crystal & space group & functional & remark & ε(0) & experiment \\
\hline
cobalt(II) niobate (CoNb$_{2}$O$_{6}$) & Pbcn & PBE0 & - & 24.0 & static permittivity 22 (ceramic, at 6.7 GHz) \\
barium holmium zinc oxide BaHo$_{2}$ZnO$_{5}$ & Pnma & DFT-PBEsol & - & 20.2 & static permittivity 17.2 (ceramic, at 9.8 GHz) \\
Bi12GeO20 & I23 & B3LYP & - & 67.9 & static permittivity 40 (sillenite, 298 K) \\
α-lithium zinc orthophosphate & - & revPBE+D3 & - & 6.1 & - \\
LiGaO2 & Pna21 & PBE+D3 & - & 7.0 & static permittivity 8.5 (for longitudinal-wave transducer element) \\
rock-salt sodium fluoride & Fm$\bar{3}$m & DFT-r2SCAN & - & 4.6 & static permittivity 5.05 (tabulated) \\
magnesium gallium sulfide (MgGa$_{2}$S$_{4}$) & C2/c & r2SCAN0 & - & 8.8 & - \\
chalcopyrite copper thiogallate & I$\bar{4}$2d & DFT (LDA) & - & 11.0 & static permittivity 7.6 \\
3C-carborundum & F$\bar{4}$3m & RPBE & - & 10.4 & static permittivity 9.7 (3C, 298 K) \\
zinc-blende ZnS & F$\bar{4}$3m & r2SCAN0 & - & 8.0 & static permittivity 8.3 (sphalerite, mineral) \\
indium monobromide (InBr) & Cmcm & HSEsol & - & 41.8 & static permittivity 34.7 \\
cubic indium monophosphide & F$\bar{4}$3m & PBE0 & - & 11.8 & static permittivity 12.6 (zincblende, 300 K) \\
bismuth tellurium iodide (BiTeI) & P3m1 & r2SCANh & - & 26.1 & - \\
alpha-stannous selenide & - & DFT-HSE06 & - & 27.4 & static permittivity 45 (orthorhombic, distorted NaCl) \\
Ba2CoWO6 & Fm-3m & r2SCAN+D3, with HSE06's ε∞ & - & 21.7 & Ba(Co0.5W0.5)O3 (alloy, Fm-3m): static permittivity 19 (ceramic, microwave frequency) \\
rock-salt CaS & Fm-3m & PBE0 & - & 10.7 & static permittivity 9.3 \\
NdScO3 & Pnma & HSE06+D3 & - & 21.3 & static permittivity 27 (perovskite, polycrystal) \\
bismuth zinc oxyborate & Pba2, orthorhombic & revPBE & - & 25.1 & static permittivity 36.8 (orthorhombic, single crystal, 298 K, component eps11, constant stress) \\
beryllonite (sodium beryllium phosphate) & P2$_{1}$/c & BLYP & - & 7.5 & - \\
rock-salt SrO & Fm-3m & DFT-PBEsol & - & 19.7 & static permittivity 13 \\
cubic strontium difluoride & Fm$\bar{3}$m & PBE0 & - & 7.1 & static permittivity 6.5 (300 K, 500 Hz to 100 GHz) \\
fluorite-type strontium dichloride & - & revPBE & - & 9.8 & static permittivity 9.2 (fluorite, 298 K) \\
rhombohedral dibismuth tritelluride & - & B3LYP & it relaxed far from the starting structure & 144.0 & static permittivity 290 (in the basal plane) \\
chromium sesquioxide (Cr$_{2}$O$_{3}$) & R$\bar{3}$c & PBE+U & - & 11.5 & static permittivity 11.9 \\
rutile tin(IV) oxide & - & PBE+D3 & - & 12.7 & static permittivity 14 (cassiterite, natural mineral, dielectric-liquid separation method) \\
double perovskite lanthanum magnesium titanate & - & DFT-r2SCAN & - & 32.0 & static permittivity 28.4 (powder, Hakki-Coleman microwave resonator) \\
orthorhombic copper metagermanate & - & revPBE & it relaxed far from the starting structure & 5.6 & - \\
wolframite-type zinc tungsten oxide & - & DFT-r2SCAN & - & 17.2 & static permittivity 16.6 \\
thortveitite-type dimanganese diphosphate & C2/m & r2SCAN+D3, with HSE06's ε∞ & D3 may have made this false & 9.1 & static permittivity 7.34 (ceramic, microwave frequency) \\
bismuthinite (bismuth sulphide) & - & r2SCAN+D3 & - & 65.7 & static permittivity 100 (single crystal) \\
Sr2YbNbO6 & P21/c & DFT-HSE06 & - & 31.8 & static permittivity 31 (ceramic, microwave frequency) \\
euclase (BeAlSiO$_{5}$H) & - & RPBE & - & 7.1 & static permittivity 6.64 (a mean over directions, by parallel-plate capacitance, on a single crystal) \\